First-principles data

* beta-silicon carbide, +2.4% strain along the [001] axis, no transverse cell relaxation: LDA harmonic mean of the directional hole effective masses 0.506 m0 [measured: unstrained SiC (3C, F-43m): hole mass = 0.45 m_e]
* Ti3Fe2Si3 [P63/mcm]: PBE net spin moment 0.00 μB/atom
* ScTaO4 [C2/c]: PBE energy relative to the P-4m2 phase -91.85 meV per atom
* moschelite (mercurous iodide): HSE03 theoretical VBM–CBM gap 2.07 eV [measured: band gap = 2.37 eV (at 300 K, by optical absorption, on a single crystal)]
* Ga4B3P7 [Cm], -1.5% uniaxial deformation along [001]: PBE cell length a 15.85 angstrom, b lattice parameter 3.574 angstrom, unit cell dimension c 8.696 angstrom, volumetric mass density 3.843 g/cm³, nearest-neighbor distance averaged over all atoms 2.103 angstrom, d_min(Ga–first shell) 2.284 angstrom
* In2Ga4Se3S3, two-dimensional structure, +6% uniaxial strain along the shortest lattice vector: MACE-MPA-0 (machine-learned potential) total energy per atom referenced to zero strain 19.15 meV per atom, 2D uniaxial stress σ (positive in tension) 3.007 N/m
* spinel cadmium indate [Fd-3m], (001) plane strained biaxially by +2.4%: AM05 theoretical VBM–CBM gap 0.78 eV
* tetragonal rutile tin dioxide, -1% uniaxial deformation along [001]: PET-OMat-S (machine-learned potential) minimum optical phonon frequency ω_min at the Γ point (imaginary modes negative) -90.21 cm⁻¹